DFT results

Q: What does r²SCAN+rVV10 give for beta-dipotassium ditelluride?
A: The bulk modulus is 15 GPa.

Q: What does r²SCAN+rVV10, harmonic give for Sc2PtSn (P21/m, No. 11)?
A: The lowest optical phonon at Γ (negative if imaginary) by r2SCAN is 74 cm⁻¹, the highest phonon at Γ without the LO shift by r2SCAN is 266 cm⁻¹, the lowest phonon among the waves that double the cell (negative if imaginary) by r2SCAN is 43 cm⁻¹, the most imaginary phonon (negative, or 0 if there is none) by r2SCAN is 0 cm⁻¹, the top of the phonon spectrum by r2SCAN is 288 cm⁻¹ and the mean phonon frequency by r2SCAN is 153 cm⁻¹.

Task: estimate the HSE06 result for CuAuAl2S4 (I-42m).
Answer: magnetic moment 0.00 μB per atom

Task: estimate the DD-r²SCANH with spin-orbit coupling result for SrZrO3 (Pnma).
Answer: excess of the least direct gap over the band gap by DD-r2SCANH 0.03 eV

Q: What does r²SCAN give for YFe (R-3m, No. 166)?
A: The largest atomic moment is 2.37 μB, the magnetisation is 0.41 T, the size of the spin polarisation at Fermi level is 29 % and the lead of parallel spins over the best other order is 27 meV per magnetic atom.

Task: estimate the r²SCAN result for the (103) SmPtGe2 surface (Immm, No. 71).
Answer: work function 3.88 eV

Q: What does PBEsol+DMFT at 600 K with a fixed double counting give for Sm2FeGe4 (Amm2, No. 38) (double counting: fixed, bands: pbesol, kelvin: 600) (remark: 4f levels left out)?
A: The magnetic ions' share of the states at the poorer edge of the gap by DMFT, taken as 0 if there is no gap or a wide band sets it is 0.00 %.

Q: What does r²SCAN give for Sc5As4Te (R-3m, No. 166) (remark: the crystal is unstable)?
A: The energy given off on taking up H2 is 0.58 eV per molecule.

Task: estimate the diffusion Monte Carlo on cohesion (with LDA's fixed nodes) result for ZrSeS (P21/m, No. 11).
Answer: cohesive energy by diffusion Monte Carlo 5.51 eV per atom

Q: What does diffusion Monte Carlo on cohesion (with LDA's fixed nodes, against r²SCAN+rVV10) give for antiperovskite Mg3SbN?
A: The correction by diffusion Monte Carlo to the cohesive energy is -0.28 eV per atom.

Task: estimate the r²SCAN+rVV10 result for HfZr3Se6 (C2/m, No. 12).
Answer: mean voltage with Li down to 0.05 V 0.82 V, capacity for Li down to 0.05 V 347 mAh/g and change of volume with Li down to 0.05 V 80 %

Task: estimate the r²SCAN+rVV10 result for Li3P11 (R3, No. 146).
Answer: density 1.83 g/cm³, energy above competing phases 109 meV/atom and cohesive energy 3.34 eV/atom

Task: estimate the r²SCAN result for La2CuFeO6 (R-3, No. 148).
Answer: largest atomic moment 3.48 μB, magnetisation 0.30 T and lead of parallel spins over the best other order 120 meV per magnetic atom

Q: What does the RPA on formation and cohesion (on r²SCAN's orbitals) give for K2BaTa2O7 (I4/mmm, No. 139)?
A: The formation energy by the RPA is -2.971 eV per atom.

Task: estimate the r²SCAN result for ZnAlPSe (R3m, No. 160).
Answer: volume 21.5 Å³ per atom

Task: estimate the r²SCAN+rVV10 result for GaSiAs (Imm2, No. 44).
Answer: formation energy -0.24 eV per atom

Task: estimate the r²SCAN result for CaAg2Cd9 (I41/amd, No. 141).
Answer: density 8.01 g/cm³, energy above competing phases 10 meV/atom, cohesive energy 1.60 eV/atom and states at Fermi level 0.36 per eV per atom

Q: What does r²SCAN give for FePd15Sn4 (P4/mmm)?
A: The formation energy is -0.42 eV per atom.

Task: estimate the r²SCAN result for the (10-10) CdZn4S5 surface (P3m1, No. 156).
Answer: surface energy 0.45 J/m²

Q: What does r²SCAN+rVV10 give for the (211) PZT 20/80 surface (P4, No. 75)?
A: The surface energy is 1.28 J/m².

In the lab, HfSi2 (Cmcm) shows a volume of 16.23 Å³/atom (diffraction).
Task: estimate the r²SCAN result for hafnium disilicide (P6422, No. 181).
Answer: volume 16.0 Å³ per atom

Task: estimate the the RPA on formation and cohesion (on r²SCAN's orbitals) result for Ba2(O2)F2 (C2/m).
Answer: cohesive energy by the RPA 4.78 eV per atom and formation energy by the RPA -3.12 eV per atom

Task: estimate the r²SCAN+U result for Ba4FeTaO8 (Cmmm, No. 65).
Answer: calculated least direct gap 2.25 eV

Q: What does derived from the RPA on the spins' coupling (on r²SCAN+U's orbitals) give for rhombohedral lanthanum iron oxide (R-3c, No. 167)?
A: The lead of the best antiparallel order over parallel spins by the RPA is 215 meV per magnetic atom.

Q: What does r²SCAN give for Fe2GaSi (Fm-3m)?
A: The shear modulus is 117 GPa and the Young's modulus is 264 GPa.

Task: estimate the r²SCAN+rVV10 result for CaSn4Te5 (R-3m, No. 166).
Answer: bulk modulus 46 GPa

Task: estimate the r²SCAN+rVV10 result for Ba3Y4O9 (R32).
Answer: shear modulus 51 GPa and Young's modulus 133 GPa

Q: What does r²SCAN give for YFe8Ga4 (I4/mmm)?
A: The volume is 14.0 Å³ per atom.

Task: estimate the HSE06 result for KAuTl4 (Pmma, No. 51).
Answer: calculated band gap 0.00 eV

Q: What does r²SCAN give for Cu2O (Pn-3m)?
A: The magnetic moment is 0.00 μB per atom.

Task: estimate the r²SCAN+U result for Ruddlesden–Popper Sr3V2O7 (I4/mmm, No. 139).
Answer: shear modulus 77 GPa and Young's modulus 197 GPa

Q: What does r²SCAN give for the (103) LaPd2Sb2 surface (P4/nmm, No. 129)?
A: The surface energy is 0.83 J/m².